Within DFT-r2SCAN, orthorhombic YPdZn (Pnma) is found to have a volume of 19.4 Å³/atom. hexagonal AlZr$_4$N$_3$ (P6$_3$/mmc) was studied in DFT-r2SCAN, where its volume equals 14.2 Å³/atom. trigonal Sc$_2$Hf$_3$N$_4$ (P-3m1) was studied in DFT-r2SCAN, where its volume equals 12.8 Å³/atom. LaAgIn2 (I4/mmm) was studied in DFT-r2SCAN, where its volume equals 25.5 Å³/atom. Within r2SCAN+rVV10, orthorhombic Li$_2$MgBr$_4$ (Cmmm) is found to have a volume of 23.0 Å³/atom. monoclinic ZrNbO$_4$ (C2/m) was studied in r2SCAN+rVV10, where its volume equals 13.9 Å³/atom. Within DFT-r2SCAN, orthorhombic Sm$_3$GaS$_6$ (Cmc2$_1$) is found to have a volume of 24.1 Å³/atom. Experiment gives CaMn2Ge2 (I4/mmm) a volume of 18.92 Å³/atom (diffraction). Within DFT-PBEsol, tetragonal CaMn$_2$Ge$_2$ (I4/mmm) is found to have a volume of 16.7 Å³/atom. Within r2SCAN+rVV10, monoclinic Rb$_2$InTe$_2$ (P2$_1$/c) is found to have a volume of 42.7 Å³/atom. Within DFT-r2SCAN, hexagonal HfNbPt$_6$ (P6$_3$/mmc) is found to have a volume of 15.9 Å³/atom. trigonal ZrTeS (P3m1) was studied in rev-vdW-DF2, where its volume equals 26.3 Å³/atom. In experiments on BaCoO2 (P3121), the volume is 16.62 Å³/atom (diffraction). trigonal BaCoO$_2$ (P3$_1$21) was studied in r2SCAN+U, where its volume equals 16.8 Å³/atom. Within DFT-HSE06, rhombohedral Sn$_5$Te$_6$ (R-3m) is found to have a volume of 32.4 Å³/atom. Sc2Rh6B (Fm-3m) was studied in DFT-r2SCAN, where its volume equals 14.0 Å³/atom. As measured, Bi4Si3O12 (I-43d) has a volume of 14.32 Å³/atom (diffraction). eulytite (Bi$_4$Si$_3$O$_{12}$) was studied in r2SCAN+rVV10, where its volume equals 14.1 Å³/atom. In experiments on Cd2SnO4 (Pbam), the volume is 12.51 Å³/atom (diffraction). Within DFT-HSE06, Cd2SnO4 (Pbam) is found to have a volume of 12.7 Å³/atom. Within DFT-PBEsol, orthorhombic TiGaSi (Cmcm) is found to have a volume of 14.7 Å³/atom. As measured, Sr2Nb5O9 (P4/mmm) has a volume of 12.91 Å³/atom (293 K, diffraction). tetragonal Sr$_2$Nb$_5$O$_9$ (P4/mmm) was studied in DFT-r2SCAN, where its volume equals 13.0 Å³/atom. Within DFT-r2SCAN, cubic ZrNi$_4$In (F-43m) is found to have a volume of 13.5 Å³/atom. rhombohedral CaNi$_4$O$_8$ (R-3m) was studied in DFT-r2SCAN, where its volume equals 11.9 Å³/atom. La3Zn4Ge4 (Immm) was studied in DFT-r2SCAN, where its volume equals 21.3 Å³/atom. Within DFT-r2SCAN, monoclinic Ca$_2$CuIn$_3$ (Cm) is found to have a volume of 24.7 Å³/atom. Within DFT-r2SCAN, tetragonal ScZr$_2$Si$_2$ (P4/mbm) is found to have a volume of 18.8 Å³/atom. Within DFT-r2SCAN, trigonal NaCu$_3$S$_3$ (P-31m) is found to have a volume of 18.0 Å³/atom. Within DFT-HSE06, orthorhombic SrLaCuS$_3$ (Pnma) is found to have a volume of 22.4 Å³/atom. Measurements on ZrIr (Pm-3m) find a volume of 18.26 Å³/atom (diffraction). Within DFT-r2SCAN, cubic ZrIr (Pm-3m) is found to have a volume of 17.8 Å³/atom. Within r2SCAN+D4, monoclinic Ge$_3$AsTe$_6$ (P2$_1$/m) is found to have a volume of 29.2 Å³/atom. monoclinic CoAl$_2$Si$_2$ (C2/m) was studied in DFT-r2SCAN, where its volume equals 13.9 Å³/atom. Within r2SCAN+rVV10, orthorhombic CaCd$_2$Se$_2$S (Cmc2$_1$) is found to have a volume of 29.2 Å³/atom. trigonal Ag$_2$GaAlO$_4$ (P-3m1) was studied in DFT-HSE06, where its volume equals 11.5 Å³/atom. Within r2SCAN+rVV10, orthorhombic LiBa$_4$Ag$_3$ (Pmm2) is found to have a volume of 36.8 Å³/atom. Within HSEsol, CuCd2GaTe4 (I-4) is found to have a volume of 30.1 Å³/atom.